First-principles data

| Crystal | Symmetry | System | Functional | Remark | Volume [Å³/atom] | lab value |
|---|---|---|---|---|---|---|
| Ta2NbGe6 | C222 | +1% biaxial strain in the (010) plane | PET-OMat-S (machine-learned potential) | - | 16.7 | - |
| YAl2N3 | Cmc21 | +1% axial strain in the [010] direction | SevenNet-0+D3(BJ) (machine-learned potential) | - | 12.4 | - |
| AsSbSeTe2 | P21/m | - | PBE+D3(BJ) | - | 27.5 | - |
| PdNiGe | P4/nmm | under biaxial strain of +3% in the (001) plane | MACE-MPA-0 (machine-learned potential) | - | 14.4 | - |
| TiSi | Cmmm | under biaxial strain of +2.4% in the (100) plane | DFT-PBEsol | - | 14.4 | - |
| GeC | Cm | - | GFN1-xTB (tight binding) | - | 14.3 | - |
| ordered Hf0.5Zr0.5O2 | R-3m | - | DFT-PBEsol | - | 10.7 | - |
| GaAlPAs | R3m | +1% biaxial strain in the (11-20) plane | PET-OMAD-S (machine-learned potential) | - | 21.8 | - |
| MgLu2O4 | I4/mmm | - | DFT-PBE | - | 11.6 | - |
| Ba3HfO5 | I4/mcm | - | DFT (LDA) | doubtful | 17.4 | - |
| W2Se3Te | P3m1 | at 4 GPa | rev-vdW-DF2 | - | 20.3 | - |
| K3SbS4 | I-43m | - | SCAN | - | 28.7 | K3SbS4 (Cmc21): volume 29.12 Å³/atom (diffraction) |
| ScVGe4 | F222 | +0.5% biaxial strain in the (010) plane | PET-OMat-S (machine-learned potential) | - | 16.8 | - |
| Cu2Al2Se3Te | C2 | - | BLYP+U | - | 25.4 | - |
| Cd3BN3 | P4/mmm | - | DFT-PBEsol | - | 13.2 | - |
| Co2Zn2Ta2O9 | P-3c1 | - | PBE+U | - | 11.3 | - |
| InScN2 | P3m1 | at 6 GPa | DFT (LDA) | - | 13.7 | - |
| GaAlO3 | R3m | under biaxial strain of -2% in the (0001) plane | MACE-MPA-0 (machine-learned potential) | - | 9.7 | - |
| LuPb2NbO6 | P4/mmm | - | DFT-r2SCAN | - | 14.4 | - |
| L12 MnPd3 | - | - | SevenNet-0 (machine-learned potential) | - | 15.2 | MnPd3 (I4/mmm): volume 14.83 Å³/atom (diffraction) |
| HfZr2NbO8 | Pmm2 | under biaxial strain of +1% in the (001) plane | DFT-PBEsol | - | 11.0 | - |
| MoReSe4 | Cm | -3.6% axial strain in the [100] direction | rev-vdW-DF2 | - | 19.8 | - |
| Ti3WSi4 | Pmmm | - | MACE-MPA-0 (machine-learned potential) | - | 14.6 | - |
| ScGaN2 | R-3m | - | DFT-PBEsol | - | 10.3 | - |